DFT results

PBE+U gives FeLa2CaO6 (space group R-3) (+1% strain along the [0001] axis, no transverse cell relaxation) a net spin moment of 0.40 Bohr magnetons per atom.

optB88-vdW predicts that a free-standing 2D crystal of SnSeTe (remark: without LO-TO splitting) has an ω_max(Γ) of 213 cm^-1.

PBE0 predicts that InGaAlP3 (space group C2221) has a calculated band-gap energy of 2.90 eV.

HSE06@PBE predicts that Mo2SeTe3 (space group P3m1) (+2% strain along the [0001] axis, no transverse cell relaxation) has a calculated lowest direct bandgap of 1.242 eV.

PBEsol gives CaBa4O5 (space group I4/mmm) a calculated band-gap energy of 2.10 eV.

PBE gives NbAsO5 (space group P4/nmm) ([110] axis strained uniaxially by +1%) a volume of 13.6 Å³ per atom.

PBE gives Ga12P6As3BiSb2 (space group P1) a calculated band-gap energy of 0.00 eV.

LDA predicts that ZnMnTe2 (space group Cm) has a volume of 28.0 Å³ per atom.

PBE+D3(BJ) predicts that ZnCdSi2O6 (space group R3) has a me* of 0.31 mₑ.

PBE+rVV10L gives Zr2S3Te (space group P3m1) a calculated band-gap energy of 0.00 eV.

MACE-MPA-0 (machine-learned potential) gives NbTa2K3O9 (space group P4/mmm) (remark: without LO-TO splitting) an ω_max(Γ) of 793 cm^-1.

LDA (VWN) predicts that rock-salt LaTe (space group Fm-3m) has a DOS near EF (about ±0.2 eV) of 0.748 states/eV per atom and a mean Fermi speed of 5.955 10⁵ m/s.

HSE06 gives a free-standing 2D crystal of BiLiBr4 an ionisation energy of 7.58 eV.

GFN1-xTB (tight binding) predicts that Al4PAs2Sb (space group Pm) (-0.75% equibiaxial strain in (010)) (remark: without LO-TO splitting) has an ω_max(Γ) of 431 cm^-1.

r²SCAN predicts that NiSe (space group P42/mmc) (+1.5% uniaxial strain along [001]) has a mean Fermi speed of 1.527 10⁵ m/s, a strain energy per atom of 1.395 meV per atom and a uniaxial stress (tension positive) of 1.453 GPa.

LDA (VWN) predicts that Janus SnSSe (space group P3m1) (remark: doubtful: it includes the strain energy of another functional's geometry) has a ΔE relative to Cc of -107.4 meV per atom.

PBE gives Bi2Ni6Sc (space group P3m1) a net spin moment of 0.13 Bohr magnetons per atom.

PBEsol gives Pb2Si3CGe4 (space group R3m) a DOS near EF (about ±0.2 eV) of 0.232 states/eV per atom.

Experiment gives CdZn3O4 (alloy, P63mc) a band gap of 2.46 eV (film, near-band-edge luminescence). GW (G0W0@PBEsol) predicts that CdZn3O4 (space group P-43m) has a calculated lowest direct bandgap of 1.109 eV.

HSEsol gives Sn2VTaS6TeSe (space group P3m1) (+1.6% equibiaxial strain in (0001)) a net spin moment of 0.13 Bohr magnetons per atom.

PBEsol predicts that CoTi (space group Pm-3m) (+1.5% equibiaxial strain in (001)) (remark: without LO-TO splitting) has an ω_max(Γ) of 228 cm^-1.

rev-vdW-DF2 predicts that MnNbSe4 (space group P-6m2) has a DOS near EF (about ±0.2 eV) of 0.832 states/eV per atom, a near-EF spin polarization of -28.31 % and a largest single-site spin moment (m_max) of 2.517 μ_B.

PBEsol predicts that Zr3Si3N8 (space group P-6) has a me* of 0.46 mₑ.

PET-OMat-S (machine-learned potential) predicts that HfSiC2 (space group P3m1) has a frequency of the lowest Γ-point optical mode (negative values denote imaginary frequencies) of 13.63 cm^-1.